Simulation summary

gamma-CuI [#216] by DFT-PBEsol → calculated band gap 1.19 eV [experiment: band gap 3.1 eV (approximate value)]
α-Sn, under biaxial strain of -1% in the (001) plane by DFT-PBEsol → calculated band gap 0.00 eV [experiment: unstrained Sn (α, Fd-3m): band gap 0.0 eV (300 K)]
rock salt NaCl [#225] by DFT-PBEsol → calculated band gap 5.00 eV [experiment: band gap 8.5 eV]
HgAl2S4 [#227] by HSE06@PBE → calculated band gap 2.49 eV